[AK13] SrCaMgPAs (space group Cmc21): theoretical band-gap energy = 2.24 eV
[DFT (LDA)] Ti2TaRh3 (space group P4/mmm): DOS within ~0.2 eV of E_F = 1.033 states/eV per atom
[DFT-PBEsol] Ir2FeNi (space group I-4m2, No. 119): B_0 = 275 GPa
[DFT-HSE06] ScGaN2 (space group P2/m, No. 10): lowest ω_opt(Γ) (< 0 if imaginary) = 79.19 1/cm
[EAM (force field)] γ′-TaCo3, (001) in-plane biaxial strain of +1.5%: lowest ω_opt(Γ) (< 0 if imaginary) = 150.8 1/cm
[SevenNet-0 (machine-learned potential)] Be2Zn2TeS3 (space group Cm): mean atomic volume = 19.1 A^3/atom
[DFT-PBEsol] LiYTe2 (space group R-3m, No. 166): Debye temperature from elastic constants = 225.2 K
[DFT-r2SCAN] AlB2As3 (space group I-4m2), at 7.5 GPa (remark: doubtful: two programs disagree under PBEsol): κ_l,avg (300 K) = 109.2 W/m-K, κ_ph(300 K) perpendicular to the c axis = 127.7 W/m-K, c-axis phonon thermal conductivity κ_ph at room temperature = 72.03 W/m-K, average lattice thermal conductivity of the isotopically pure crystal at room temperature = 111.0 W/m-K
[DSH] NiAu2F8 (space group C2/m, No. 12): theoretical band-gap energy = 5.14 eV
[DFT-r2SCAN] In3GaS2Se4 (space group P1, No. 1): electron effective mass m* = 0.18 m_e
[DFT-HSE06] ZrPt2 (space group Immm, No. 71), lattice parameters set to NbPt2 values (remark: without LO-TO splitting): ω_max(Γ) = 212 1/cm
[DFT-r2SCAN] TaNiSi4 (space group R-3m): E_form = -0.20 eV per atom
[DFT-r2SCAN] Mg2Si2P3Bi (space group C2, No. 5) (remark: without LO-TO splitting): ω_max(Γ) = 464 1/cm
[M06-SX] Ba2STe (space group R-3m): theoretical E_g^dir = 2.651 eV
[DFT-PBEsol] ZrTiTa10 (space group C2/m, No. 12): longitudinal wave velocity of the polycrystalline aggregate = 4.138 km/s, polycrystalline shear wave velocity = 1.930 km/s, Debye temperature from elastic constants = 247.5 K
[DFT-HSE06] AuAg4 (space group I4/m): E_form = -0.04 eV per atom
[B3LYP] WO3 (space group P-42_1m, No. 113), (001) in-plane biaxial strain of -1.5%: theoretical E_g^dir = 2.534 eV; vs experimental value: unstrained WO3 (P21/c): smallest direct gap 3.5 eV (direct optical gap, photoelectrochemical)
[DFT-PBEsol] SnS2 (space group Fd-3m, No. 227), uniaxial strain ∥ [001]: -1.2%: theoretical E_g^dir = 1.073 eV; vs experimental value: unstrained SnS2 (P-3m1): smallest direct gap 2.88 eV (optical measurement)
[DFT-r2SCAN] Cr2FeCo3Ga2C2 (space group Fmmm, No. 69): ρ_calc = 7.620 g cm⁻³, average nearest-neighbor distance ⟨d_NN⟩ = 2.046 Å, lattice constant a = 7.552 Å, b-axis length = 7.556 Å, c = 7.639 Å, mean Co–neighbor distance (2 nearest neighbors) = 1.883 Å
[OFR2] Nb2PtAl3 (space group P63/mmc): DOS within ~0.4 eV of E_F = 0.417 states/eV per atom
[DFT-HSE06] Li3TaSe4 (space group P-43m, No. 215): mean atomic volume = 31.1 A^3/atom
[DFT-HSE06] Ge3Sc2Se2Te4 (space group R3m, No. 160): theoretical band-gap energy = 0.00 eV
[DFT-r2SCAN] Ti5MoAl2C4 (space group P3m1, No. 156): room-temperature resistivity = 40.1 micro-ohm cm
[AM05] TiVWN3 (space group P-6, No. 174) (remark: doubtful: it includes the strain energy of another functional's geometry): E_form = -1.19 eV per atom